Formula & Space group & Case & Method & Remark & Result & experiment \\
\hline
tetragonal CuLaGe$_{3}$ & I4mm & - & DFT-LDA & - & DOS within ~0.2 eV of E$_{F}$ 0.348 states/eV per atom & - \\
La2Ni3Ga & P-6m2 & - & r2SCAN+SOC & - & DOS within ~0.2 eV of E$_{F}$ 0.838 states/eV per atom & - \\
hexagonal AlAuTi & P$\bar{6}$m2 & - & DFT-LDA & - & DOS within ~0.2 eV of E$_{F}$ 0.804 states/eV per atom; Fermi velocity averaged over the Fermi surface 3.031 10⁵ m/s; structural energy difference relative to the F$\bar{4}$3m form -22.93 meV/atom & - \\
orthorhombic Pt$_{2}$W & Immm & biaxially strained by +3% in the (001) plane, cell otherwise fixed & r²SCAN & - & DOS within ~0.2 eV of E$_{F}$ 0.566 states/eV per atom; Fermi velocity averaged over the Fermi surface 5.469 10⁵ m/s; strain-induced change in total energy 57.99 meV/atom; half-trace of the in-plane stress tensor (compression negative) 18.78 GPa & - \\
tetragonal AlRhNi$_{2}$ & P4/mmm & - & r²SCAN & - & DOS within ~0.2 eV of E$_{F}$ 0.720 states/eV per atom; Fermi velocity averaged over the Fermi surface 3.597 10⁵ m/s; spin polarization P close to the Fermi level -26.01 %; largest single-site spin moment (m$_{max}$) 0.540 μ_B & - \\
cubic Ru$_{2}$LiSi & Fm$\bar{3}$m & - & HISS & - & DOS within ~0.2 eV of E$_{F}$ 0.778 states/eV per atom; Fermi velocity averaged over the Fermi surface 6.194 10⁵ m/s & - \\
hexagonal Ru$_{3}$Nb & P6$_{3}$/mmc & - & HSE & - & DOS within ~0.2 eV of E$_{F}$ 0.901 states/eV per atom & - \\
orthorhombic SnGe & Pmm2 & - & r2SCAN+SOC & - & DOS within ~0.2 eV of E$_{F}$ 0.049 states/eV per atom & - \\
rhombohedral Sc$_{2}$CuO & R3m & (0001) in-plane biaxial strain of +3% & LDA+U & - & DOS within ~0.2 eV of E$_{F}$ 0.708 states/eV per atom; Fermi velocity averaged over the Fermi surface 2.626 10⁵ m/s; strain-induced change in total energy 11.55 meV/atom; half-trace of the in-plane stress tensor (compression negative) 4.385 GPa & - \\
corundum-type vanadium sesquioxide & - & (10$\bar{1}$0) in-plane biaxial strain of -2.4% & GGA-PBEsol & - & DOS within ~0.2 eV of E$_{F}$ 0.378 states/eV per atom; spin polarization P close to the Fermi level 38.94 %; largest single-site spin moment (m$_{max}$) 0.837 μ_B & unstrained V2O3 (R-3c): ordered moment 1.2 μB (for V) \\
orthorhombic GaNi$_{4}$Ti & Cmmm & in the unit cell of ScNi$_{4}$Ga & HSE & - & DOS within ~0.2 eV of E$_{F}$ 0.566 states/eV per atom & - \\
cubic RuScSr$_{2}$O$_{6}$ & Fm$\bar{3}$m & - & DFT-LDA & not the ground state & DOS within ~0.2 eV of E$_{F}$ 0.506 states/eV per atom; spin polarization P close to the Fermi level 10.74 %; largest single-site spin moment (m$_{max}$) 0.875 μ_B & RuScSr2O6 (P21/c): ordered moment 1.97 μB (for Ru, 3 K, neutron powder diffraction) \\
tetragonal Ag$_{2}$PdY$_{3}$ & P4/mmm & - & r2SCAN+SOC & - & DOS within ~0.2 eV of E$_{F}$ 0.672 states/eV per atom & - \\
tetragonal GaAl$_{4}$ & I4/m & in the unit cell of Al$_{4}$Si & DFT-LDA & - & DOS within ~0.2 eV of E$_{F}$ 0.369 states/eV per atom & - \\
tetragonal Zn$_{2}$AuMgSe$_{4}$ & I$\bar{4}$2m & biaxially strained by +2.4% in the (001) plane, cell otherwise fixed & HSE & - & DOS within ~0.2 eV of E$_{F}$ 0.577 states/eV per atom; strain-induced change in total energy 9.709 meV/atom; half-trace of the in-plane stress tensor (compression negative) 2.468 GPa & - \\
MnFe2Pd3 & P4/mmm & on the lattice of MnFe2Co3 & MS1 & - & DOS within ~0.2 eV of E$_{F}$ 0.718 states/eV per atom; spin polarization P close to the Fermi level -69.67 %; largest single-site spin moment (m$_{max}$) 3.777 μ_B & - \\
trigonal MoHfS$_{3}$Te & P3m1 & - & r²SCAN & - & DOS within ~0.2 eV of E$_{F}$ 0.499 states/eV per atom & - \\
La2CdCu & Pm & on the lattice of La2AuCu & SG4 & - & DOS within ~0.2 eV of E$_{F}$ 1.045 states/eV per atom; Fermi velocity averaged over the Fermi surface 2.485 10⁵ m/s & - \\
rhombohedral Ga$_{4}$InAsSb$_{4}$ & R3m & - & HSE & - & DOS within ~0.2 eV of E$_{F}$ 0.023 states/eV per atom & - \\
tetragonal Zr$_{2}$HfYN & P4/mmm & - & DFT-LDA & - & DOS within ~0.2 eV of E$_{F}$ 1.020 states/eV per atom & - \\
cubic Cu$_{5}$Ti & F$\bar{4}$3m & - & HSE & - & DOS within ~0.2 eV of E$_{F}$ 0.498 states/eV per atom & - \\
L21 MnFe2Ga & Fm-3m & - & HSE & not the ground state & DOS within ~0.2 eV of E$_{F}$ 0.612 states/eV per atom; spin polarization P close to the Fermi level -64.69 %; largest single-site spin moment (m$_{max}$) 4.045 μ_B & - \\
tetragonal Pt$_{4}$GeSi & P4mm & - & DFT-LDA & - & DOS within ~0.2 eV of E$_{F}$ 0.195 states/eV per atom & - \\
tetragonal NbSiAs & P4/nmm & (110) in-plane biaxial strain of -1% & HSE03 & - & DOS within ~0.2 eV of E$_{F}$ 0.196 states/eV per atom; strain-induced change in total energy 4.268 meV/atom; half-trace of the in-plane stress tensor (compression negative) -4.452 GPa & - \\